DFT results

As measured, Hg3O2Cl2 (P21/c) has a volume of 19.73 Å³/atom (diffraction).
Q: What does r2SCAN+rVV10 give for Hg3O2Cl2 (I213)?
A: The average volume per atom is 22.7 Å^3/atom.

Measurements on CdGa2Se4 (I-4) find a band gap of 2.43 eV (single crystal, photoelectric measurements).
Q: What does DFT-HSE06 give for defect chalcopyrite cadmium gallium selenide?
A: The calculated band gap is 2.40 eV.

Q: What does r2SCAN+rVV10 give for Ag2PbCdS4 (Pc)?
A: The mass per unit volume is 5.52 g/cm³, the signed distance to the hull of all other phases (positive above) is 112 meV per atom and the crystal binding energy relative to isolated atoms is 3.19 eV per atom.

As measured, Sn3O4 (P21/c) has a band gap of 2.61 eV (nanostructure, diffuse reflectance).
Q: What does DD-r2SCANH with spin-orbit coupling give for Sn3O4 (P21/c)?
A: The calculated band gap is 3.00 eV.

Q: What does DFT-r2SCAN give for Mg3Pt5O12 (Immm)?
A: The ΔH_f is -1.33 eV per atom.

Q: What does DFT-r2SCAN give for Nb3AuH2 (Ama2)?
A: The mass per unit volume is 10.35 g/cm³, the crystal binding energy relative to isolated atoms is 4.76 eV per atom and the DOS(E_F) is 0.84 per eV per atom.

Q: What does DFT-r2SCAN give for Fe3Pd (P4/mmm)?
A: The calculated band gap is 0.00 eV.

Task: estimate the r2SCAN+rVV10 result for Cd(OH)Cl·2H2O (Cm).
Answer: ΔH_f -1.14 eV per atom

Task: estimate the DFT-r2SCAN result for Ho5Th3S6 (R-3m).
Answer: ΔH_f -1.76 eV per atom

Task: estimate the r2SCAN+U result for Sr2VO(AsO4)2 (Cc) (remark: the magnetic order is undecided).
Answer: net magnetization 0.07 μB/atom

Task: estimate the r2SCAN+U result for MnGaF3 (Cmcm).
Answer: average volume per atom 15.3 Å^3/atom

Task: estimate the DFT-PBE result for TaCo3B2 (R-3m).
Answer: average volume per atom 9.8 Å^3/atom